Computed values

Pb$_{2}$HfTiO$_{6}$ (lead hafnium titanium oxide) [Fm-3m], -2.4% uniaxial strain along [110] by SevenNet-0 (machine-learned potential) → average volume per atom 13.3 A^3/atom
cubic BaZrO3 [Pm-3m] by AM05 (remark: doubtful) → reciprocal of the direction-averaged inverse hole effective mass 1.181 mₑ
Mo-Ru-Co compound Mo$_{3}$Ru$_{6}$Co [P3m1], -0.75% biaxial strain in the (0001) plane by DFT (PBEsol) → DOS near E$_{F}$ (about ±0.2 eV) 0.981 states/eV per atom, degree of spin polarisation around E$_{F}$ 0.55 %, highest spin magnetic moment among all atomic sites 1.295 μB, strain energy 2.952 meV per atom, ⟨σ$_{∥}$⟩ (tension positive) -4.582 GPa
Ga$_{2}$PBr [R3m] by rev-vdW-DF2 → calculated direct band gap 1.477 eV
SbSeS [C2/m], at 1.5 GPa by PBE+D3(BJ) → cell parameter a 15.73 Å, unit-cell edge length b 3.945 Å, c lattice constant 11.11 Å, mass per unit volume 5.574 g/cm^3, mean distance to the closest neighbouring atom 2.465 Å, d$_{min}$(Se–first shell) 2.386 Å
InAlPSb [P-4m2] by DFT (PBEsol) → average volume per atom 27.0 A^3/atom
BaCaTi$_{2}$O$_{6}$ (barium calcium titanium oxide) [Amm2], -1% biaxial strain in the (001) plane by DFT (PBE) → average volume per atom 12.5 A^3/atom
B$_{2}$NP [P3m1] by DFT-LDA → formation enthalpy -0.57 eV/atom
GdRuNiSi2 [I-4m2], +2.25% uniaxial strain along [001] by DFT (PBE) → average strain perpendicular to the loading direction -0.588 %
Ta$_{2}$NbTiN$_{4}$ (tantalum niobium titanium nitride) [P3m1], +1% biaxial strain in the (0001) plane by PET-OMat-S (machine-learned potential) → average volume per atom 10.7 A^3/atom
HgS2 [Pa-3] by PET-MAD-S 1.6 (machine-learned potential) → lowest zone-centre optic mode frequency (negative when imaginary) 14.38 cm-1
Pb$_{2}$MgSe$_{3}$ (lead magnesium selenide) [P-3m1] by DFT-LDA → formation enthalpy -0.72 eV/atom
Hf$_{2}$ZrVO$_{8}$ (hafnium zirconium vanadium oxide) [Cmmm], -3.6% biaxial strain in the (001) plane, other dimensions held by vdW-DF → magnetic moment 0.08 μB per atom
Mn-Fe-Pt-Ni compound MnFePt$_{3}$Ni$_{3}$ [P4mm] by DFT (PBEsol) → magnetic moment 1.16 μB per atom
VPtS$_{2}$Se$_{2}$ [P-3m1] by DFT-LDA → magnetic moment 0.14 μB per atom
InGa$_{6}$As$_{7}$ (indium gallium arsenide) [R3m], at 8 GPa by DFT (PBEsol) → average volume per atom 21.3 A^3/atom
Mo$_{2}$SSe$_{2}$Te [Cm] by r²SCAN+D3(BJ) → d$_{min}$(Te–first shell) 2.692 Å, longest center-to-vertex distance in the Te coordination polyhedron 2.697 Å
MgCdSn$_{2}$O$_{6}$ (magnesium cadmium tin oxide) [R3] by DFT-LDA → formation enthalpy -2.12 eV/atom
K$_{2}$CaC$_{2}$O$_{6}$ [R-3m], -1.5% biaxial strain in the (0001) plane by DFT (PBE) → cell parameter a 5.363 Å, c lattice constant 18.86 Å, mass per unit volume 2.526 g/cm^3, mean distance to the closest neighbouring atom 1.673 Å, d$_{min}$(Ca–first shell) 2.332 Å, longest center-to-vertex distance in the Ca coordination polyhedron 2.332 Å [expt.: unstrained K2CaC2O6 (R-3m): a = 5.38, c = 18.12 Å (X-ray diffraction); unstrained K2CaC2O6 (buetschliite, R-3m): density = 2.61 g/cm³]
Nb$_{6}$CN$_{2}$ [P-31m], P-31m order with 33% unlike pairs by MACE-MPA-0 (machine-learned potential) → average volume per atom 13.9 A^3/atom
HfZrO$_{4}$ (hafnium zirconium oxide) [I4$_{1}$/a], -1.2% uniaxial strain along [001] by DFT (PBEsol) → average strain perpendicular to the loading direction 0.136 %
Cu2ZnSiTe4 [I-42m] by DFT-LDA → calculated direct band gap 0.282 eV [expt.: band gap = 1.47 eV (stannite, 300 K, direct)]
AlN (aluminum nitride), 2D form, -0.8% biaxial strain in its plane by DFT (PBE) → lowest zone-centre optic mode frequency (negative when imaginary) 401.1 cm-1
InGa$_{3}$As$_{4}$ (indium gallium arsenide) [Amm2], +3% biaxial strain in the (001) plane by r2SCAN meta-GGA (remark: without LO-TO splitting) → highest phonon wavenumber at q = 0 (without LO–TO splitting) 243 cm-1